Computed values

Formula, Symmetry, Case, observed, Method, Remark, Result
orthorhombic Hf4FeCu3, Pmmm, -, -, PBEsol, -, largest Cu–ligand distance in the first coordination shell 3.217 Å
orthorhombic Mg2AgAlS4, Aem2, -, -, PBEsol, -, volume per atom 22 Å^3/atom
hexagonal LaNiIn, P-62m, -, -, PBEsol, -, density of states within about 0.2 eV of the Fermi energy 0.783 states/eV per atom
orthorhombic Ba2ZnO3, Immm, [100] axis strained uniaxially by +1%, unstrained Ba2ZnO3 (C2/c): volume = 17.36 Å³/atom (diffraction), PBEsol, -, volume per atom 17 Å^3/atom
cubic NpN2, Fm-3m, -, -, LDA, -, C12 156.2 GPa; C44 83.08 GPa; maximum atom-resolved spin moment 1.004 μ_B; Poisson's ratio (Hill) 0.319; polycrystalline longitudinal sound velocity 5.779 km/s; aggregate shear-wave velocity VS 2.981 km/s
hexagonal Y3FeInS7, P6_3, using the La3FeInS7 cell parameters, -, SCAN+rVV10, -, density of states within about 0.4 eV of the Fermi energy 0.260 states/eV per atom; spin polarization P close to the Fermi level -99.99 %; maximum atom-resolved spin moment 3.486 μ_B
trigonal HfNbPtS6, P3m1, -, -, r2SCAN+D3(BJ), -, reflectivity at 589 nm 36.28 %; index of refraction at 589 nm 3.724; k (589 nm) 1.030; index of refraction at 193 nm 2.213; k (193 nm) 1.806
FeSe, P63/mmc, -, volume = 17.06 Å³/atom (diffraction), SevenNet-0 (machine-learned potential), not the ground state, volume per atom 15 Å^3/atom
triclinic PdO2F2, P-1, "+2.4% (100) biaxial strain, out-of-plane dimension fixed", -, LDA, -, electron effective mass m* 2.03 m0
high quartz (silica), -, [0001] axis strained uniaxially by -1.6%, -, r²SCAN, -, average transverse strain 0.665 %
monoclinic Rb2Al2BiAsH2, Pm, [010] axis strained uniaxially by -1.6%, -, PBEsol, doubtful, hole effective mass (harmonic mean over directions) 0.221 m0
NaCaIrH6, P4/nmm, -, -, HSE06, -, ΔHf -0.6 eV/atom
Bi2O2ClBr, -, "free-standing 2D crystal, in-plane strain: -1%, biaxial", -, LDA, -, CBM depth below vacuum 5.2 eV
trigonal CoNi3Cu2, P3m1, "[11-20] axis strained by +2.4%, remaining dimensions unchanged", -, PBEsol, -, total magnetic moment per atom 0.5 μ_B/atom
tetragonal PbHg3Te4, I-42m, -, -, PBEsol, -, mass density 7.326 g/cm³; mean nearest-neighbour (NN) spacing 2.863 Å; lattice constant a 6.698 Å; lattice constant c 13.33 Å; mean distance between the lead site and the 4 closest atoms 3.100 Å
cubic MoFe4Au, F-43m, under biaxial strain of +2% in the (001) plane, -, MACE-MPA-0 (machine-learned potential), -, volume per atom 13 Å^3/atom
NaCl-type indium monotelluride, -, -, volume = 29.22 Å³/atom (diffraction), HSE06, -, volume per atom 30 Å^3/atom
U2Ir2Sn, P4/mbm, -, -, PBEsol+SOC, doubtful, density of states within about 0.2 eV of the Fermi energy 1.925 states/eV per atom; maximum atom-resolved spin moment 0.641 μ_B; largest magnitude of the atomic orbital moment μL 1.069 μ_B
cubic Rh7Zn, Fm-3m, -, -, MS-PBEl, -, density of states within about 0.2 eV of the Fermi energy 0.920 states/eV per atom
trigonal Ga2AlAs2Bi, P3m1, -, -, GAM, -, B0 42 GPa
orthorhombic TaPb2, Fddd, -, -, r²SCAN, -, volume per atom 24 Å^3/atom
tetragonal Ti2Fe2RhPdAl2, P-4m2, -, -, HSE06, doubtful, density of states within about 0.2 eV of the Fermi energy 0.160 states/eV per atom; spin polarization P close to the Fermi level 98.76 %
hexagonal La3TiSb5, P6_3/mcm, -, -, HSEsol, -, calculated band gap 0.0 eV
B2 calcium oxide, -, -, "CaO (Fm-3m): volume = 13.92 Å³/atom (300 K, diffraction)", AFQMC, -, volume per atom 12 Å^3/atom